{"formula": "CaCd2", "sg": "Imma", "xc": "r2SCAN", "average volume per atom [A^3/atom]": 26}
{"formula": "Ca₂Cu₃Ga₆", "sg": "P6̄2m, No. 189", "xc": "r2SCAN", "average volume per atom [A^3/atom]": 18}
{"formula": "wurtzite-stannite Cu2CdGeS4", "sg": "Pmn21", "xc": "r²SCAN+rVV10", "average volume per atom [A^3/atom]": 20, "experiment": "volume 19.85 Å³/atom (diffraction)"}
{"formula": "Ba₆SbP₃", "sg": "P2₁/m, No. 11", "xc": "r²SCAN+rVV10", "average volume per atom [A^3/atom]": 40}
{"formula": "Zn2SnS4", "sg": "I-42m", "xc": "r2SCAN", "average volume per atom [A^3/atom]": 23}
{"formula": "Dy3Pd2Hg3", "sg": "P-62m", "xc": "r2SCAN", "average volume per atom [A^3/atom]": 22}
{"formula": "Ca₃Al₂As₄", "sg": "C2/c, No. 15", "xc": "r2SCAN", "average volume per atom [A^3/atom]": 24}
{"formula": "GeF4", "sg": "I-43m", "xc": "r²SCAN+rVV10", "average volume per atom [A^3/atom]": 15, "experiment": "volume 16.50 Å³/atom (diffraction)"}
{"formula": "Li₄TaNb₃O₁₂", "sg": "R3, No. 146", "xc": "r2SCAN", "average volume per atom [A^3/atom]": 11}
{"formula": "CuNbTe2", "sg": "P21/m", "xc": "r2SCAN", "average volume per atom [A^3/atom]": 23}
{"formula": "Sr₂NiNbO₆", "sg": "I4/m, No. 87", "xc": "r2SCAN", "average volume per atom [A^3/atom]": 12}
{"formula": "RbScO₂", "sg": "P6₃/mmc, No. 194", "xc": "r2SCAN", "average volume per atom [A^3/atom]": 15, "experiment": "volume 14.63 Å³/atom (diffraction)"}
{"formula": "double perovskite strontium yttrium tantalate", "xc": "r2SCAN", "average volume per atom [A^3/atom]": 14, "experiment": "volume 14.04 Å³/atom (293 K, diffraction)"}
{"formula": "stannite-type Cu₂CdGeTe₄", "xc": "r²SCAN+rVV10", "average volume per atom [A^3/atom]": 28}
{"formula": "YCuAl", "sg": "P6̄2m, No. 189", "xc": "r2SCAN", "average volume per atom [A^3/atom]": 19}
{"formula": "CaHfSi₂O₇", "sg": "C2, No. 5", "xc": "r2SCAN", "average volume per atom [A^3/atom]": 12}
{"formula": "La₃CuGe₃", "sg": "Imm2, No. 44", "xc": "r2SCAN", "average volume per atom [A^3/atom]": 25}
{"formula": "MgNi₄Ga₃", "sg": "R3̄m, No. 166", "xc": "PBEsol", "average volume per atom [A^3/atom]": 12}
{"formula": "Zr₂Zn₂Al", "sg": "I4/mmm, No. 139", "xc": "r2SCAN", "average volume per atom [A^3/atom]": 18}
{"formula": "Ruddlesden–Popper Ba₃Zr₂O₇", "xc": "r2SCAN", "average volume per atom [A^3/atom]": 16}
{"formula": "LaGa2Al2", "sg": "I4/mmm", "xc": "r2SCAN", "average volume per atom [A^3/atom]": 20}
{"formula": "Ba₃Mo₂O₉", "sg": "R3̄c, No. 167", "xc": "r2SCAN", "average volume per atom [A^3/atom]": 15}
{"formula": "Ir₂HfSi", "sg": "Pnma, No. 62", "xc": "r2SCAN", "average volume per atom [A^3/atom]": 15}
{"formula": "Y₃ThN₄", "sg": "Cmmm, No. 65", "xc": "r2SCAN", "average volume per atom [A^3/atom]": 15}
{"formula": "Sc₂O", "sg": "Fd3̄m, No. 227", "xc": "r2SCAN", "average volume per atom [A^3/atom]": 15}
{"formula": "strontium thioaluminate (SrAl₂S₄)", "sg": "Cccm, No. 66", "xc": "r²SCAN+rVV10", "average volume per atom [A^3/atom]": 23}
{"formula": "zirconium germanate (ZrGeO₄)", "sg": "I4₁/a, No. 88", "xc": "r2SCAN", "average volume per atom [A^3/atom]": 10, "experiment": "volume 10.41 Å³/atom (diffraction)"}
{"formula": "lanthanum yttrium oxide (LaYO₃)", "sg": "Ibca, No. 73", "xc": "r2SCAN", "average volume per atom [A^3/atom]": 17}
{"formula": "La2Rh", "sg": "R-3m", "xc": "r2SCAN", "average volume per atom [A^3/atom]": 32}
{"formula": "Cu₂TeCl", "sg": "P4mm, No. 99", "xc": "r²SCAN+rVV10", "average volume per atom [A^3/atom]": 21}
{"formula": "Zr₃Sb", "sg": "I4̄, No. 82", "xc": "revTPSS", "average volume per atom [A^3/atom]": 23}
{"formula": "Fe5Ni", "sg": "P-3m1", "xc": "r2SCAN", "average volume per atom [A^3/atom]": 12}